Simulation summary

At the PBEsol level, monoclinic TaHf<sub>2</sub>Mo<sub>3</sub>Al<sub>2</sub> (C2) shows an atomic volume of 16.8 Å^3/atom. According to PBEsol, Na2LiRhCl6 (R3) (+0.8% uniaxial strain along [0001]) has an atomic volume of 23.7 Å^3/atom. According to MACE-MPA-0+D3(BJ) (machine-learned potential), rhombohedral zinc metasilicate (R3c) has an atomic volume of 8.6 Å^3/atom. In experiments on ZnSiO3 (C2/c), the volume is 11.05 Å³/atom (diffraction). At the vdW-DF2 level, trigonal AlBiO<sub>4</sub> (P3<sub>1</sub>21) shows an atomic volume of 16.7 Å^3/atom. According to r²SCANh+SOC, tetragonal Cs<sub>2</sub>TiBr<sub>5</sub>I (I4mm) (-1% biaxial strain in the (110) plane) has an atomic volume of 36.4 Å^3/atom. At the PBEsol level, orthorhombic Sr<sub>2</sub>CuAg<sub>3</sub>Te<sub>4</sub> (C222) shows an atomic volume of 25.7 Å^3/atom. At the GFN1-xTB (tight binding) level, orthorhombic ordered In<sub>0.25</sub>Al<sub>0.75</sub>P<sub>0.75</sub>As<sub>0.25</sub> (Pmm2) (at 1.5 GPa) shows an atomic volume of 22.2 Å^3/atom. At the PBEsol+D3 level, monoclinic K<sub>2</sub>HgSiS<sub>3</sub>Se (Cm) shows an atomic volume of 25.4 Å^3/atom. At the r²SCAN level, rhombohedral Sr<sub>4</sub>Ga<sub>2</sub>Al (R-3m) shows an atomic volume of 33.8 Å^3/atom. At the BLYP level, CsCl-type CaPd (Pm-3m) shows an atomic volume of 23.2 Å^3/atom. At the vdW-DF-cx level, hexagonal Hf<sub>3</sub>NbC<sub>2</sub>N<sub>2</sub> (P-6m2) shows an atomic volume of 11.7 Å^3/atom. According to SevenNet-l3i5 (machine-learned potential), tetragonal SrRhSn (P4/nmm) has an atomic volume of 27.3 Å^3/atom. According to r²SCAN, Al4NP2Sb (P-4m2) (-1.6% biaxial strain in the (110) plane) has an atomic volume of 18.7 Å^3/atom. According to PET-MAD-S 1.6+D3(BJ) (machine-learned potential), orthorhombic CsRbSbF<sub>5</sub> (Amm2) (-0.8% biaxial strain in the (100) plane) has an atomic volume of 19.5 Å^3/atom. At the SevenNet-l3i5 (machine-learned potential) level, monoclinic ZrMnAu<sub>4</sub> (C2/m) shows an atomic volume of 18.4 Å^3/atom. According to BLYP+D3(BJ), monoclinic CsNaZnS<sub>2</sub> (C2/c) has an atomic volume of 25.6 Å^3/atom. At the MACE-MPA-0 (machine-learned potential) level, La4YLiS8 (I-4) shows an atomic volume of 22.9 Å^3/atom. According to r²SCAN+rVV10, cubic Ca<sub>3</sub>GaO (Pm-3m) (-1.6% biaxial strain in the (001) plane) (remark: doubtful: the k-mesh, or the interpolation on it, may be too coarse) has an atomic volume of 21.3 Å^3/atom. At the OFR2 level, tetragonal PtPdNi<sub>2</sub>Si<sub>2</sub> (P4mm) (+1.6% uniaxial strain along [001]) shows an atomic volume of 12.6 Å^3/atom. According to LDA, cubic TiAuAl (F-43m) has an atomic volume of 17.9 Å^3/atom. At the HSE06 level, CaMgSb (I4/mmm) shows an atomic volume of 26.8 Å^3/atom. At the r²SCAN level, monoclinic CaZrSn<sub>2</sub>O<sub>7</sub> (C2) shows an atomic volume of 15.3 Å^3/atom. According to PBEsol, MgZn3Se2Te2 (P3m1) (-3.6% biaxial strain in the (0001) plane) has an atomic volume of 24.9 Å^3/atom. According to r²SCAN, CuAu-ordered In<sub>0.5</sub>Ga<sub>0.5</sub>Sb has an atomic volume of 32.0 Å^3/atom. At the PET-OMat-S (machine-learned potential) level, orthorhombic LaLuNiCu (Amm2) shows an atomic volume of 21.6 Å^3/atom. According to SevenNet-0 (machine-learned potential), tetragonal Li<sub>3</sub>AgI<sub>4</sub> (I-42m) has an atomic volume of 34.0 Å^3/atom. According to N12-SX, rhombohedral KNa<sub>2</sub>Au<sub>3</sub>Sb<sub>2</sub> (R-3m) has an atomic volume of 26.7 Å^3/atom. According to vdW-DF-C09, cubic Ba<sub>2</sub>ZrPbO<sub>6</sub> (Fm-3m) (+0.5% uniaxial strain along [111]) has an atomic volume of 15.4 Å^3/atom. At the MACE-MPA-0 (machine-learned potential) level, NbPtCu4 (F-43m) shows an atomic volume of 13.0 Å^3/atom. According to r²SCAN, gray tin (tin) (-1% biaxial strain in the (110) plane) has an atomic volume of 34.9 Å^3/atom. When unstrained Sn (Fd-3m) is measured, the volume is 34.19 Å³/atom (diffraction). According to LDA+SOC, trigonal K<sub>2</sub>LiIrH<sub>6</sub> (P-3m1) has an atomic volume of 13.0 Å^3/atom. At the r²SCAN+rVV10 level, cubic Y<sub>6</sub>AlGaCN (F-43m) shows an atomic volume of 22.1 Å^3/atom.